crystal, space group, case, functional, result, measured
InAl2Sb3, "P3m1, No. 156", at 1.5 GPa, r2SCAN, lattice parameter a 4.416 Å; unit-cell edge length c 10.84 Å; mass per unit volume 4.847 g/cm³; mean NN distance 2.675 Å, -
AlTaCl8, "P2, No. 3", -, PBEsol0, calculated bandgap energy 4.61 eV, -
Cd4SeTe3, "P3m1, No. 156", -, PET-OMAD-S (machine-learned potential), average volume per atom 32.7 Å³ per atom, -
Ba2HfO4, "I4/mmm, No. 139", -, CHGNet 0.3.0 (machine-learned potential), average volume per atom 17.2 Å³ per atom, -
AlGaMgO4, R3m, -1.2% biaxial strain in the (11-20) plane, PBEsol, average volume per atom 10.2 Å³ per atom, -
fcc Cu, -, at 6 GPa, PBE, average DOS within approximately ±0.2 eV of the Fermi level 0.291 states/eV per atom; avg. Fermi velocity vF 11.01 10⁵ m/s; direction-averaged ωp 9.230 eV; direction-averaged resistivity scaling figure of merit (ρ0λ) 6.392 10⁻¹⁶ Ω m², Cu (Fm-3m) at ambient pressure: plasma energy = 8.8 eV (Drude fit to optical data)
rutile-type ZrO2, -, -, RPBE, calculated bandgap energy 3.70 eV, ZrO2 (phase not stated): band gap = 5.8 eV (gate oxide)
one-dimensional long-period superstructure PdCu3, "P4/mmm, No. 123", +5.4% shear strain between [001] and [100], PBEsol, average DOS within approximately ±0.4 eV of the Fermi level 0.307 states/eV per atom; strain energy 10.71 meV atom⁻¹; tangential stress 5.196 GPa, -